First-principles data

crystal & space group & system & method & bulk modulus K [GPa] & observed \\
\hline
indium monotelluride (InTe) & R3m, no. 160 & on the lattice of InSe & optB88-vdW & 60 & InTe (I4/mcm): bulk modulus = 28.7 GPa (high-pressure diffraction) \\
LiScNbS₄ & P2/m, no. 10 & - & SevenNet-l3i5 (machine-learned potential) & 41 & - \\
aluminum niobate (AlNbO₄) & P2₁/c, no. 14 & - & SevenNet-l3i5 (machine-learned potential) & 252 & - \\
SnSi₅C₆ & P3m1, no. 156 & - & PET-OMat-S (machine-learned potential) & 183 & - \\
Ag₂InAlO₄ & P1, no. 1 & - & SevenNet-l3i5 (machine-learned potential) & 126 & - \\
PbSi4C3Ge2 & P3m1 & - & MACE-MPA-0 (machine-learned potential) & 74 & - \\
InPbO2 & P4/mmm & - & MACE-MPA-0 (machine-learned potential) & 69 & - \\
VSiC₂ & Pm, no. 6 & - & PET-OMat-S (machine-learned potential) & 192 & - \\